[DFT-LDA] CdZnTe2 (R3m), +2% biaxial strain in the (0001) plane, other dimensions held: hole effective mass (harmonic mean over directions) = 0.154 m_0, total energy per atom referenced to zero strain = 8.307 meV per atom, avg. in-plane stress (+ = tension) = 2.066 GPa
[GGA-PBEsol] InGaSSe, two-dimensional (2D) nanosheet (remark: doubtful): ionization potential = 5.74 eV
[EAM (force field)] trigonal FeCoPt (P3m1): lowest zone-center optical phonon frequency (negative if imaginary) = 75.55 cm⁻¹
[GGA-PBE] LiMnS2 (R-3m) (remark: not the ground state): length of lattice vector a = 3.529 angstrom, lattice parameter c = 18.09 angstrom, mass per unit volume = 3.217 g/cm^3, avg. NN distance rNN = 2.497 angstrom, shortest Mn nearest-neighbour distance = 2.456 angstrom, maximum distance from Mn to its first-shell neighbors = 2.456 angstrom
[GGA-PBE] hexagonal Fe₃GeS₄O (P6̄m2), (0001) plane strained biaxially by +2.4%: length of lattice vector a = 7.207 angstrom, lattice parameter c = 3.546 angstrom, mass per unit volume = 4.002 g/cm^3, avg. NN distance rNN = 2.246 angstrom, shortest S nearest-neighbour distance = 2.345 angstrom, maximum distance from S to its first-shell neighbors = 2.516 angstrom
[GGA-PBEsol] trigonal Cd₄SSeTe₂ (P3m1): mass per unit volume = 5.658 g/cm^3, avg. NN distance rNN = 2.652 angstrom, length of lattice vector a = 4.390 angstrom, lattice parameter c = 14.35 angstrom, mean distance between the cadmium site and the 4 closest atoms = 2.693 angstrom
[r²SCAN] monoclinic ordered Hf₀.₅Zr₀.₅Si (P2₁/c), +3% strain applied along the [001] axis: density of electronic states g(E) within roughly 0.4 eV on either side of the Fermi level = 0.261 states/eV per atom
[GGA-PBEsol] cubic potassium hexabromoselenate (K₂SeBr₆) (Fm3̄m): atomic volume = 30.8 Å^3/atom [expt.: volume 30.91 Å³/atom (diffraction)]